DFT results

Crystal  Space group  Case  Method  Remark  Result  measured
Cr1 Mo1 N2  P4/mmm  -  HSE06 hybrid DFT  doubtful  net magnetic moment μ 0.27 μB/atom  -
InAlS2Se  Cmc21  -1.5% biaxial strain in the (010) plane  DD-r2SCANH  -  calculated band gap 3.27 eV  -
CdO  P63mc  -  HSE06 hybrid DFT  -  absorption edge at α = 10 μm⁻¹ 1.380 eV; reflectivity at 589 nm 16.43 %; index of refraction n for 589 nm light 2.077; imaginary refractive index (589 nm) 0.688; index of refraction n for 193 nm light 1.827; imaginary refractive index (193 nm) 0.611  CdO (rock salt): refractive index = 2.49
MgGeO3  P21/m  +3% uniaxial strain along [010], other dimensions held  SCAN0  -  calculated smallest direct gap 6.084 eV  unstrained MgGeO3 (Pbca): optical gap = 5.68 eV (polycrystal, 295 K, diffuse reflectance)
Cr7Ga  I4/mmm  -  DFT (PBEsol)  doubtful  net magnetic moment μ 0.29 μB/atom  -
Cu2 Si2 Zn1  C2/m  biaxially strained by +2% in the (001) plane  r2SCAN meta-GGA  doubtful  E_strain 5.900 meV atom⁻¹  -
ZrMo2O8  P-3m1  at 4.5 GPa  HSE06+BSE  -  EB of the lowest-lying direct exciton 0.850 eV; energy of the lowest optically active exciton 3.713 eV; refractive index at 589 nm including excitonic effects 2.351  -
In5P3Sb2  Imm2  +4.5% biaxial strain in the (001) plane  HSE06 hybrid DFT  -  calculated smallest direct gap 0.312 eV  -